Within LDA, CrZn3As2Cl2 in #35 is found to have a density of states within about 0.2 eV of the Fermi energy of 0.254 states/eV per atom, a spin polarization ratio near the Fermi energy of 78.08 % and a largest single-site spin moment (m_max) of 3.538 μ_B.

NiAs-type chromium antimonide in #194 was studied in PBE, where its density of states within about 0.2 eV of the Fermi energy equals 0.563 states/eV per atom, its spin polarization ratio near the Fermi energy equals 30.69 % and its largest single-site spin moment (m_max) equals 2.798 μ_B. As measured, it has an ordered moment of 2.7 μB (hexagonal, for Cr, neutron diffraction).

HfZr2CN2 in P-3m1 (on the lattice of HfNb2CN2) was studied in PBE, where its density of states within about 0.2 eV of the Fermi energy equals 0.267 states/eV per atom.

Within PBE, In3La in #123 (keeping the Li3La lattice) (remark: doubtful) is found to have a density of states within about 0.2 eV of the Fermi energy of 0.683 states/eV per atom and an avg. Fermi velocity v_F of 5.149 10⁵ m/s.

CaRu2PAs in #107 (keeping the CaFe2PAs lattice) was studied in TPSS, where its density of states within about 0.2 eV of the Fermi energy equals 0.434 states/eV per atom.

selenium in #12 was studied in PBE+rVV10L (remark: doubtful: the k-mesh, or the interpolation on it, may be too coarse), where its density of states within about 0.2 eV of the Fermi energy equals 0.150 states/eV per atom.

V2Nb in P-3m1 (on the lattice of Ti2Nb) was studied in PBE, where its density of states within about 0.2 eV of the Fermi energy equals 2.094 states/eV per atom, its spin polarization ratio near the Fermi energy equals 1.83 % and its largest single-site spin moment (m_max) equals 0.549 μ_B.

TiVMnNi in #99 was studied in PBE, where its density of states within about 0.2 eV of the Fermi energy equals 1.256 states/eV per atom and its avg. Fermi velocity v_F equals 2.211 10⁵ m/s.

Within vdW-DF2, molybdenum mononitride in #194 (sheared by +1.8% between the [1-100] and [0001] axes) is found to have a density of states within about 0.2 eV of the Fermi energy of 0.459 states/eV per atom, an E_strain of 1.824 meV atom⁻¹ and a shearing stress of 2.863 GPa.

As2SbTe2S in #164 was studied in LDA, where its density of states within about 0.2 eV of the Fermi energy equals 0.467 states/eV per atom.

Pd2SbHg in Fm-3m was studied in LDA, where its density of states within about 0.2 eV of the Fermi energy equals 0.349 states/eV per atom.

CrVO3 in #161 (sheared by +1.5% between the [1-100] and [11-20] axes) was studied in PBE, where its density of states within about 0.2 eV of the Fermi energy equals 0.500 states/eV per atom, its spin polarization ratio near the Fermi energy equals -100 %, its largest single-site spin moment (m_max) equals 2.104 μ_B, its E_strain equals 0.594 meV atom⁻¹ and its shearing stress equals 1.258 GPa.

barium iron niobate in #38 (+0.8% (001) biaxial strain) was studied in PBE, where its density of states within about 0.2 eV of the Fermi energy equals 0.233 states/eV per atom, its spin polarization ratio near the Fermi energy equals -56.35 %, its largest single-site spin moment (m_max) equals 3.576 μ_B, its E_strain equals 1.007 meV atom⁻¹ and its mean in-plane stress σ_∥ (positive = tensile) equals 1.795 GPa.

Within PBEsol, TiVO4 in #65 (+1.6% biaxial strain in (100), no Poisson relaxation) is found to have a density of states within about 0.2 eV of the Fermi energy of 0.497 states/eV per atom, a spin polarization ratio near the Fermi energy of 99.05 %, a largest single-site spin moment (m_max) of 0.754 μ_B, an E_strain of 9.576 meV atom⁻¹ and a mean in-plane stress σ_∥ (positive = tensile) of 9.296 GPa.

Within PBE, CoPd2NiGe4 in #6 (-1% (001) biaxial strain) is found to have a density of states within about 0.2 eV of the Fermi energy of 0.329 states/eV per atom, an E_strain of 2.004 meV atom⁻¹ and a mean in-plane stress σ_∥ (positive = tensile) of -2.088 GPa.

Within LDA, TmAgGe in #189 (-3% (0001) biaxial strain) is found to have a density of states within about 0.2 eV of the Fermi energy of 3.859 states/eV per atom, a spin polarization ratio near the Fermi energy of -88.37 %, a largest single-site spin moment (m_max) of 1.367 μ_B, an E_strain of 15.39 meV atom⁻¹ and a mean in-plane stress σ_∥ (positive = tensile) of -4.638 GPa. In the lab, TmAgGe (P-62m) shows an ordered moment of 6.3 μB (for Tm, give or take 0.1, at 2 K, by neutron diffraction, on a single crystal).

palladium was studied in LDA, where its density of states within about 0.2 eV of the Fermi energy equals 2.064 states/eV per atom, its avg. Fermi velocity v_F equals 3.106 10⁵ m/s, its G_VRH equals 55.87 GPa, its polycrystalline Young's modulus (Hill) equals 155.0 GPa, its stiffness matrix element C11 equals 271.9 GPa and its stiffness matrix element C12 equals 206.7 GPa. Measurements on it find a shear modulus of 48 GPa (polycrystal, 298 K), a Young's modulus of 112 GPa (fcc, 298 K), a C11 of 234.1 GPa (fcc, 0 K) and a C12 of 176 GPa (cubic, single crystal).

ordered Zr0.5Ti0.5Si2 in #22 (+1.6% biaxial strain in (010), no Poisson relaxation) was studied in r2SCAN, where its density of states within about 0.2 eV of the Fermi energy equals 0.339 states/eV per atom, its E_strain equals 9.808 meV atom⁻¹ and its mean in-plane stress σ_∥ (positive = tensile) equals 6.258 GPa.

B11 TiAg (under uniaxial strain of +1.5% in the [100] direction, other dimensions fixed) was studied in PBEsol, where its density of states within about 0.2 eV of the Fermi energy equals 0.453 states/eV per atom, its avg. Fermi velocity v_F equals 4.079 10⁵ m/s, its E_strain equals 2.091 meV atom⁻¹ and its uniaxial stress (tension positive) equals 3.075 GPa.

TaWSi2C4 in P3m1 (-0.8% biaxial strain in the (0001) plane) was studied in r2SCAN, where its density of states within about 0.2 eV of the Fermi energy equals 0.360 states/eV per atom, its E_strain equals 2.088 meV atom⁻¹ and its mean in-plane stress σ_∥ (positive = tensile) equals -3.476 GPa.

RuIrAg2Al5 in #25 was studied in PBE, where its density of states within about 0.2 eV of the Fermi energy equals 0.679 states/eV per atom, its spin polarization ratio near the Fermi energy equals -23.60 % and its largest single-site spin moment (m_max) equals 0.678 μ_B.

Within r2SCAN, SbTaC2 in #156 is found to have a density of states within about 0.2 eV of the Fermi energy of 0.422 states/eV per atom.

Within revTPSS, ordered Hf0.8Zr0.2N in #166 (-1.5% (0001) biaxial strain) is found to have a density of states within about 0.2 eV of the Fermi energy of 0.307 states/eV per atom.

Within PBEsol, L12 PtCu3 is found to have a density of states within about 0.2 eV of the Fermi energy of 0.451 states/eV per atom.